Calculated properties

Calculations on Ca2PaSi6 (R3m) with r2SCAN yield an E_f of -0.36 eV atom⁻¹.

Calculations on SnSrS2 (Cc) with rev-vdW-DF2 yield a cell volume per atom of 26.6 Å^3/atom.

With PBE, we obtain for Fe8Ba3Ge2As6 (Amm2) a maximum local magnetic moment of 2.03 Bohr magnetons, a magnetization of 0.00 T, an absolute spin polarisation at the Fermi level of 0.0 % and an energy change from FM to the most stable non-FM ordering of -35 meV per magnetic atom.

With r2SCAN+U, we obtain for V5MnO6 (P-3m1) a maximum local magnetic moment of 4.23 Bohr magnetons, a magnetization of 0.19 T and an energy change from FM to the most stable non-FM ordering of -263 meV per magnetic atom.

With HSE06, we obtain for RbFeO8S2 (P2/m) a maximum local magnetic moment of 3.54 Bohr magnetons, a magnetization of 0.32 T and an energy change from FM to the most stable non-FM ordering of 337 meV per magnetic atom.

Calculations on KTl3Cl4 (Pm-3m) with r2SCAN+rVV10 yield a cell volume per atom of 31.8 Å^3/atom.

Calculations on Co3VTa2 (P63/mmc) with r2SCAN (remark: the magnetic order is undecided) yield a maximum local magnetic moment of 0.31 Bohr magnetons, a magnetization of 0.19 T, an absolute spin polarisation at the Fermi level of 26 % and an energy change from FM to the most stable non-FM ordering of 2.4 meV per magnetic atom.

As measured, GaLiO2 (Pna21) has a band gap of 5.6 eV (powder, optical band gap). Calculations on alpha-GaLiO2 (R-3m) with PBE0 yield a calculated E_gap of 6.68 eV.

With r2SCAN, we obtain for FeMg2LaH8 (P-3m1) a total magnetic moment per atom of 0.00 μ_B/atom.

With r2SCAN, we obtain for Sn2Ni2VTa (P63/mmc) an E_f of -0.15 eV atom⁻¹.

Calculations on BaSrRu4As4 (P4/mmm) with r2SCAN yield a volumetric mass density of 7.46 g/cm3, a decomposition energy ΔE_d (compound minus competing phases) of 1 meV/atom, an atomisation energy per atom of 4.84 eV atom⁻¹ and a density of states at the Fermi energy of 0.33 per eV per atom.

With r2SCAN+U, we obtain for CsCo2F7 (P4/mmm) a maximum local magnetic moment of 3.08 Bohr magnetons, a magnetization of 0.00 T and an energy change from FM to the most stable non-FM ordering of -171.1 meV per magnetic atom.

Calculations on YPb2Cl7 (Cmc21) with r2SCAN+rVV10 yield a total magnetic moment per atom of 0.00 μ_B/atom.

With PBE, we obtain for BiRaCs (P4/nmm) a total magnetic moment per atom of 0.00 μ_B/atom.

Calculations on rorisite (CaClF) (P4/nmm) with r2SCANh yield a calculated direct band gap of 7.16 eV, a volumetric mass density of 3.06 g/cm3 and a decomposition energy ΔE_d (compound minus competing phases) of -28 meV/atom.

With r2SCAN, we obtain for InHfRu2 (Fm-3m) a cell volume per atom of 16.5 Å^3/atom.

With HSE06, we obtain for HfLi2I6 (R3) a calculated direct band gap of 3.06 eV.

Calculations on MnTl2Se4 (I-4c2) with r2SCAN yield a total magnetic moment per atom of 0.00 μ_B/atom.

Calculations on MnAg2NaCl6 (C2/m) with r2SCAN+U+rVV10 yield a volumetric mass density of 3.59 g/cm3, a decomposition energy ΔE_d (compound minus competing phases) of 42 meV/atom and a density of states at the Fermi energy of 0.44 per eV per atom.

Measurements on KN3 (I4/mcm) find a formation enthalpy of -0.33 kcal/mol. Calculations on KN3 (P4/mmm) with PBEsol yield an E_f of -0.19 eV atom⁻¹.

With r2SCAN linear response, we obtain for Re2SnO6 (C2/m) a spin-wave velocity (linear response) of 187.4 km/s.

Measurements on Al2BeO4 (Pnma) find a band gap of 9.0 eV (single crystal, 300 K, estimate from VUV reflection and luminescence excitation spectra). Calculations on Al2BeO4 (Fd-3m) with HSE06 yield a calculated E_gap of 8.64 eV.

With PET-MAD scaled to r2SCAN, in a cluster expansion on structures that the potential relaxed and DFT didn't, we obtain for Zn2MgTh (Fm-3m) (pair: Mg Zn) an order–disorder temperature T_OD from a cluster expansion fitted to ML-potential energies and scaled to DFT of 3333 K, an antisite defect fraction x_AS(1000 K) from a DFT-scaled MLFF cluster expansion of 0.7 % and an ordering energy from an MLIP-based cluster expansion, scaled to DFT of 138 meV/atom.

With r2SCAN, we obtain for Al5Ru4Co (P4/mmm) a maximum local magnetic moment of 0.14 Bohr magnetons, a magnetization of 0.00 T, an absolute spin polarisation at the Fermi level of 0.0 % and an energy change from FM to the most stable non-FM ordering of 1 meV per magnetic atom.

Calculations on PtCu3Zn4 (I4/mmm) with r2SCAN yield an E_f of -0.25 eV atom⁻¹.

Calculations on Pr2Si (R-3m) with r2SCAN yield an E_f of -0.41 eV atom⁻¹.

Calculations on TiTcSi (P-62m) with r2SCAN yield a maximum local magnetic moment of 0.20 Bohr magnetons, a magnetization of 0.10 T, an absolute spin polarisation at the Fermi level of 1 % and an energy change from FM to the most stable non-FM ordering of 5 meV per magnetic atom.

Calculations on Be2PI (Pmmn) with r2SCAN+rVV10 yield an E_f of -0.39 eV atom⁻¹.

Calculations on cubic perovskite CuKF3 with r2SCAN yield an E_f of -2.37 eV atom⁻¹.

With PBE, we obtain for GdLi3Br6 (C2/m) a maximum local magnetic moment of 6.90 Bohr magnetons, a magnetization of 0.29 T and an energy change from FM to the most stable non-FM ordering of 0.0 meV per magnetic atom.

Calculations on AuNiMn2Sb2 (P-4m2) (transition: Curie) with r2SCAN linear response, mean field yield a MFA Curie temperature from linear-response J_ij of 648 K.

Calculations on KBaPdAs (Pnma) with HSE06 yield a calculated E_gap of 0.72 eV.